Simulation summary

## BeHfN₂ in P3m1
DFT-PBEsol results
bulk modulus B: 210 GPa

## Mg₃NiTi₄N₈ in R-3m
DFT-r2SCAN results
bulk modulus B: 224 GPa

## Cu₅SbSiS₇ in P1
DFT-r2SCAN results
bulk modulus B: 78 GPa

## BiThO in P4/nmm
r2SCAN+rVV10 results
bulk modulus B: 99 GPa

## RbNaO in R-3m
r2SCAN+rVV10 results
bulk modulus B: 20 GPa

## Ba3Bi2O8 in R-3m
DFT-PBEsol results
bulk modulus B: 66 GPa

## Li₅Ga₂C₁₂ in P-3m1
r2SCAN+rVV10 results
bulk modulus B: 115 GPa

## Cu₃Sc₂AlO₆ in C2/m
DFT-r2SCAN results
bulk modulus B: 160 GPa

## Ca₈Ti₇H₄O₂₀ in P1
r2SCAN+U results
bulk modulus B: 127 GPa

## LiCuCdSiSe₂S₂ in C2
r2SCAN+rVV10 results
bulk modulus B: 56 GPa

## Zr₈Ge₈Sb₃AsTe₄ in Pm
DFT-r2SCAN results
bulk modulus B: 97 GPa

## W₂GeSi₃ in P4/nmm
DFT-r2SCAN results
bulk modulus B: 221 GPa

## RbNi₆In₃Sb₂ in P-3m1
DFT-PBEsol results
bulk modulus B: 40 GPa

## Hf₂Ag₂N in P-3m1
DFT-r2SCAN results
bulk modulus B: 129 GPa

## KNaSbAsF₁₀ in P1
r2SCAN+rVV10 results
bulk modulus B: 15 GPa

## Na₂Ti₆C₃O₆ in C2/m
DFT-r2SCAN results
bulk modulus B: 131 GPa

## Ti₃Ir₂O₁₀ in Pmma
DFT-r2SCAN results
bulk modulus B: 247 GPa

## BaB₂S in P4/mmm
r2SCAN+rVV10 results
bulk modulus B: 70 GPa

## full-Heusler Ni₂NbSn
DFT-r2SCAN results
bulk modulus B: 189 GPa

## Ti₄Ge₃ in I-43d
DFT-r2SCAN results
bulk modulus B: 136 GPa

## Mo3Co2Si3 in P63/mcm
DFT-r2SCAN results
bulk modulus B: 231 GPa

## CaSc₄InN₃ in Cmcm
DFT-r2SCAN results
bulk modulus B: 91 GPa

## silver molybdate in Fd-3m
DFT-r2SCAN results
bulk modulus B: 85 GPa

## Cs₃Al₁₁O₁₈ in P-3m1
DFT-r2SCAN results
bulk modulus B: 104 GPa

## Y₇GeVW₇O₃₂ in P1
r2SCAN+U results
bulk modulus B: 153 GPa

## Ni₂Pd₅O₁₂ in P2/m
r2SCAN+U results
bulk modulus B: 86 GPa

## MgHf₃Zn₂Al₁₈ in Pmmm
DFT-r2SCAN results
bulk modulus B: 99 GPa

## RaSr2(O2)3 in P-1
DFT-r2SCAN results
bulk modulus B: 78 GPa

## Ti2WB5 in Cmcm
DFT-r2SCAN results
bulk modulus B: 289 GPa

## Y3Pd15Bi2 in P4/mmm
DFT-r2SCAN results
bulk modulus B: 140 GPa

## Li₃I₂Br in Cmc2₁
r2SCAN+rVV10 results
bulk modulus B: 19 GPa

## antimony trioxide in Fd-3m
DFT-r2SCAN results
bulk modulus B: 17 GPa
measured: bulk modulus 20 GPa (powder, X-ray diffraction in a diamond anvil cell)